Simulation summary

Within BLYP, the (11-20) surface of Au2SnBi (P-6m2) (4.5 Å film) (remark: doubtful: it includes the strain energy of another functional's geometry) is found to have a surface energy γ of 0.2 J/m2.
Ga on the Cu site (Ga_Cu) in NiAs-type SnCu (1 out of 16) was studied in optB88-vdW (remark: doubtful), where its near-Fermi-level density of states (DOS, window half-width ≈ 0.4 eV) equals 0.327 states/eV per atom.
Within GGA-PBEsol, Cd2Hg2SSe3 (P3m1) is found to have a volume per atom of 28 Å³/atom.
Within MS2, a sheet of Nb2Sn3S6Se4 (Cm) (1 layer) (remark: doubtful: it includes the strain energy of another functional's geometry) is found to have a heat of formation of -0.6 eV/atom.
Within PET-MAD-S 1.6 (machine-learned potential), a (010)-oriented Mg2Ir2Al surface (Immm) (11.1 Å thick layer) is found to have a surface energy γ of 2.2 J/m2.
Within HSE, a (100) film of YMnSiN (about 7 Å thick (on the ordered crystal's own axes)) is found to have a calculated bandgap energy of 0.0 eV.
In substituting for Te in KTeOF3 (P21) (12.5% In) was studied in GGA-PBEsol, where its total spin magnetic moment of the cell equals 1 Bohr magnetons and its largest local magnetic moment (spin contribution) equals 0.853 Bohr magnetons.
Al on the Ni site (Al_Ni) in KNi2Sb2P2 (Immm) (25% Al-doped) was studied in r²SCAN, where its near-Fermi-level density of states (DOS, window half-width ≈ 0.4 eV) equals 0.323 states/eV per atom.
Within PET-OMAD-S (machine-learned potential), a (100)-oriented Ta2Ge surface (Pnma) (6.8 Å thick layer) is found to have a surface energy γ of 2.9 J/m2.
Within DFT-LDA, Nb on the In site (Nb_In) in 2H-indium monoarsenide (1 out of 18) (remark: doubtful: the moment doesn't fit the electron count, so bands are partly filled on this k-mesh) is found to have a calculated occupied-unoccupied gap of 0.000 eV.
Within HSE, Ca3SiO (Pm-3m) is found to have a calculated bandgap energy of 0.5 eV. Experiment gives Ca3SiO (Pnma) a band gap of 0.87 eV (powder, diffuse reflectance).
A two-dimensional (2D) nanosheet of WMo4S4Se6 was studied in DFT-LDA (remark: doubtful), where its ionization potential equals 6.0 eV.